Simulation summary

1. Sc<sub>8</sub>P<sub>3</sub>S<sub>4</sub>O [R-3m, no. 166], Te incorporated on the S sublattice (TeS) (site 1 of 2), 1 of 8 replaced: r²SCAN substitution energy 1.7 eV
2. In<sub>2</sub>AsSb [P-4m2, no. 115]: PBEsol (remark: doubtful) density 5.641 g/cm³
3. Pt<sub>3</sub>LaSb [I4mm, no. 107], (100) slab, film 12.5 angstroms in thickness: HSE12s work function 3.9 eV
4. Ag2HgGeS2Se2 [C2], neutral S-on-Se antisite, 32-atom cell, from the pure elements: HSE06 formation energy 0.0 eV
5. AgLi<sub>2</sub>AsS<sub>4</sub> [I-42m, no. 121], (100) slab, film 8.3 angstroms in thickness: r²SCAN calculated smallest direct gap 1.093 eV
6. FeBe<sub>4</sub>Si [F-43m, no. 216], Re incorporated on the Fe sublattice (ReFe), 1 of 8 replaced: HSE06 substitution energy -0.8 eV
7. Al<sub>2</sub>In<sub>3</sub>As<sub>4</sub>Sb [Imm2, no. 44], (100) slab, film 8.5 angstroms in thickness: HLE16 ionization energy 6.1 eV
8. TaNa<sub>2</sub>CsS<sub>4</sub> [I-42m, no. 121], Pb incorporated on the Na sublattice (PbNa), 1 of 8 replaced: r²SCAN lattice constant a 7.341 Å, lattice constant c 8.863 Å, mean distance from the doped site to its 4 nearest neighbours 2.972 Å, change in volume per atom 0.740 %
9. Al<sub>8</sub>CaSr<sub>3</sub> [R3m, no. 160]: r²SCAN+SOC density of states within about 0.4 eV of the Fermi level 0.500 states/eV per atom
10. CuNdSi [P6<sub>3</sub>/mmc, no. 194]: HSE06 net magnetic moment 1.0 μB/atom
11. PbGe<sub>5</sub>Se<sub>6</sub> [P-62m, no. 189]: PET-OMat-S (machine-learned potential) (remark: doubtful: the cell and its end members may not have kept one structure) energy of mixing from PbSe and GeSe in the P63/mmc structure 17.15 meV/atom
12. orthorhombic ZnSiN<sub>2</sub> [Pna2<sub>1</sub>, no. 33]: DD-RSH-CAM calculated widest gap near the Fermi level 5.609 eV, calculated gap between filled and empty levels 5.609 eV
13. RuTaGe [P-6m2, no. 187], (11-20) slab, film 8.5 angstroms in thickness: HSE06 density of states within about 0.2 eV of the Fermi level 0.459 states/eV per atom
14. cristobalite-type PNO [I2<sub>1</sub>2<sub>1</sub>2<sub>1</sub>, no. 24], neutral P vacancy (VP), 48-atom cell, chemical potentials of the pure elements: PBEsol formation energy 8.4 eV
15. GaInO<sub>3</sub> [P6<sub>1</sub>, no. 169]: PBEsol volume 16 Å³/atom; vs experiment: GaInO3 (P63/mmc): volume = 11.42 Å³/atom (diffraction)
16. Cu2SnS3 [Fdd2], (010) surface, 17.1 Å film: r²SCAN surface energy 0.5 J/m2